Compound	Symmetry	Theory	Remark	Net magnetic moment [μB/atom]	experiment
CrOCl	Pmmn, #59	PBE+U	-	1.00	-
hcp Er	-	r²SCAN0	4f moments left out	0.73	saturation moment per atom = 9.1 μB (0 K)
TiFe	Pm-3m, #221	BLYP	-	0.00	-
hcp Gd	P63/mmc	revPBE	-	7.71	saturation moment per atom = 7.6 μB (from low-temperature saturation magnetisation)
CsCl-type ZrIr	-	HSEsol	-	0.20	-
potassium red bronze (KMo3O9)	-	LAK	-	0.00	-
gadolinium orthoferrite (GdFeO3)	-	BLYP	in its own antiferromagnetic order	0.00	saturation moment per atom = 0.0098 μB (orthoferrite, in a saturating field, weak ferromagnetic moment of canted antiferromagnet)
CeSn3	Pm-3m, #221	r²SCAN+D3	in its own antiferromagnetic order	0.00	-
calcite-type VBO3	-	optB88-vdW	-	0.40	net moment = 0.362 μB/atom (from static magnetisation)
Sc5Pb3	P63/mcm, #193	vdW-DF3-opt2	-	0.00	-
α-MnMoO4	-	rVV10	in its own antiferromagnetic order	0.00	-
Y5Sn3	P63/mcm, #193	BLYP	-	0.00	-
double perovskite Ba2EuSbO6	-	HSEsol	-	0.60	-
CdI2-type TiCl2	-	PBE+D3	in its own antiferromagnetic order	0.00	-
ilmenite-type CoTiO3	-	r²SCAN+rVV10	in its own antiferromagnetic order	0.00	-
UB4	P4/mbm, #127	SCAN	in its own antiferromagnetic order	0.00	-
Fe2P-type Ni2P	-	r²SCAN0	-	0.01	-
Cr2GaC	P63/mmc, #194	r²SCANh	in its own antiferromagnetic order	0.00	-
URu2Si2	I4/mmm, #139	optB86b-vdW	in its own antiferromagnetic order	0.00	-
Ta	Im-3m	PBE+D3	-	0.00	-
L12 FePd3	-	r²SCAN	-	1.11	saturation moment per atom = 0.975 μB (Cu3Au type (L1_2))
Co2SiO4	Pnma	rVV10	in its own antiferromagnetic order	0.00	-
FeGe(OH)6	P1, #1	rVV10	-	0.14	-
Sr2Co2O5	Ima2	PBE+U	-	0.16	-